| formula | space group | system | functional | remark | net magnetic moment μ [μ_B/atom] | measured |
|---|---|---|---|---|---|---|
| NiFe | Pm-3m, cubic | P = 7.5 GPa | LDA | - | 1.64 | Fe0.5Ni0.5 (alloy, Fm-3m) at ambient pressure: saturation moment per atom 1.69 μB (experimental value quoted from Swartzendruber et al.) |
| BaVO3 | Pm-3m | - | HSEsol | doubtful | 0.20 | - |
| CoPtNi2Al4 | I4/mmm, tetragonal | - | PBE | - | 0.12 | - |
| KTlCrO3 | Cmcm | - | r²SCAN | - | 0.00 | - |
| NiRhCo2 | P3m1, trigonal | in the RuRhCo2 lattice | revPBE | - | 1.19 | - |
| VCo2Pb | Fm-3m, cubic | - | PBE | - | 0.75 | - |
| Pb2FeTeO6 | Fm-3m, cubic | - | r²SCAN+rVV10 | - | 0.41 | - |
| NbMn2 | P63/mmc, hexagonal | -1.5% uniaxial deformation along [11-20], cell otherwise fixed | PBE | - | 0.18 | - |
| Ag2CoPb | Fm-3m, cubic | - | WC | not the ground state | 0.42 | - |
| L21 Ni2MnIn | - | - | LDA | - | 0.97 | saturation moment per atom 1.085 μB (low-temperature magnetization) |
| Li2CrI6O18 | P3, trigonal | - | PBE+U | - | 0.07 | - |
| Fe2MnPd3Ni2 | Amm2, orthorhombic | - | vdW-DF2 | not the ground state | 1.58 | - |
| Fe4P | Pm-3m, cubic | - | PBE | - | 1.90 | - |
| MnFe3 | P4/mmm, tetragonal | - | r²SCAN | doubtful: the cell isn't fully relaxed | 2.73 | - |
| In2CeAs2 | P-3m1, trigonal | - | r²SCAN | - | 0.27 | - |
| FeCo2Ni | P4/mmm, tetragonal | - | PBE | - | 1.63 | - |